| formula | space group | measured | theory | result |
|---|---|---|---|---|
| monoclinic C$_7$H$_{16}$N$_2$O$_4$ | No. 4 | - | r²SCAN+rVV10 shifted to the HSE06 gap | refractive index at long wavelengths 1.59; electronic permittivity 2.53; refractive index at 589 nm 1.60; birefringence at long wavelengths 0.096; birefringence at 589 nm 0.101; Abbe number 59 |
| monoclinic Sr$_3$AsP | No. 15 | - | r²SCAN+rVV10 shifted to the HSE06 gap | refractive index at long wavelengths 2.61; electronic permittivity 6.81; refractive index at 589 nm 3.21; birefringence at long wavelengths 0.054; birefringence at 589 nm 0.251; onset of direct absorption at 1 per μm 1.74 eV |
| monoclinic Na$_2$YScO$_4$ | No. 10 | - | r²SCAN shifted to the HSE06 gap | refractive index at long wavelengths 1.82; electronic permittivity 3.31; refractive index at 589 nm 1.85; birefringence at long wavelengths 0.096; birefringence at 589 nm 0.103; Abbe number 41 |
| monoclinic Sr$_2$CrF$_8$ | No. 12 | - | r²SCAN+U shifted to the HSE06 gap | refractive index at long wavelengths 1.53; electronic permittivity 2.35; refractive index at 589 nm 1.55; birefringence at long wavelengths 0.092; birefringence at 589 nm 0.108; Abbe number 33 |
| cubic Ca$_2$AuP | No. 225 | - | r²SCAN shifted to the HSE06 gap | refractive index at long wavelengths 5.18; electronic permittivity 26.8; refractive index at 589 nm 3.86; onset of direct absorption at 1 per μm 0.66 eV; calculated onset above band gap 0.04 eV; onset of direct absorption at 10 per μm 0.91 eV |
| orthorhombic Cd$_2$ZnSe$_2$S | No. 36 | - | r²SCAN+rVV10 shifted to the HSE06 gap | refractive index at long wavelengths 2.42; electronic permittivity 5.84; refractive index at 589 nm 2.69; birefringence at long wavelengths 0.016; birefringence at 589 nm 0.050; onset of direct absorption at 1 per μm 2.09 eV |
| N2S3O2 | C2/c | - | r²SCAN+rVV10 shifted to the HSE06 gap | refractive index at long wavelengths 2.24; electronic permittivity 5.00; refractive index at 589 nm 2.75; birefringence at long wavelengths 1.248; birefringence at 589 nm 2.216; onset of direct absorption at 1 per μm 2.30 eV |
| orthorhombic CsTm$_2$Cu$_3$Se$_5$ | No. 63 | - | r²SCAN shifted to the HSE06 gap | refractive index at long wavelengths 2.69; electronic permittivity 7.24; refractive index at 589 nm 3.01; birefringence at long wavelengths 0.114; birefringence at 589 nm 0.185; onset of direct absorption at 1 per μm 2.43 eV |
| trigonal Ba$_3$CeAl$_2$O$_8$ | No. 164 | - | r²SCAN shifted to the HSE06 gap | refractive index at long wavelengths 1.88; electronic permittivity 3.53; refractive index at 589 nm 1.92; birefringence at long wavelengths 0.059; birefringence at 589 nm 0.064; Abbe number 27 |
| monoclinic Yb(HF)(BF$_4$)$_2$F | No. 11 | - | r²SCAN shifted to the HSE06 gap | refractive index at long wavelengths 1.37; electronic permittivity 1.89; refractive index at 589 nm 1.38; birefringence at long wavelengths 0.009; birefringence at 589 nm 0.009; Abbe number 160 |
| trigonal LiBiZnF$_6$ | No. 163 | - | r²SCAN shifted to the HSE06 gap + spin-orbit coupling | refractive index at long wavelengths 1.66; electronic permittivity 2.75; refractive index at 589 nm 1.68; birefringence at long wavelengths 0.012; birefringence at 589 nm 0.013; Abbe number 35 |
| orthorhombic Mg$_2$GeO$_4$ | No. 74 | Mg2GeO4 (Fd-3m): refractive index 1.769 (powder, at 589 nm, grain immersion in white light) | r²SCAN shifted to the HSE06 gap | refractive index at long wavelengths 1.74; electronic permittivity 3.04; refractive index at 589 nm 1.76; birefringence at long wavelengths 0.035; birefringence at 589 nm 0.037; Abbe number 53 |